CoNi5 (#65) | SevenNet-l3i5 (machine-learned potential) | enthalpy of formation: 0.00 eV/atom
hexagonal Cr2N, pressure: 4 GPa | SevenNet-l3i5 (machine-learned potential) | cell volume per atom: 9.7 Å³/atom; vs lab value: Cr2N (P-31m) at ambient pressure: volume 9.97 Å³/atom (diffraction)
Li2CuSbS4 (#7), -1% isotropic strain within the (001) plane | hybrid DFT (HSE06) | computed lowest direct band-gap energy E_dir: 2.180 eV | median photon energy hν for optical transitions: 6.647 eV
CClN (#44) | TASK | harmonic mean of the directional hole effective masses: 1.633 m_e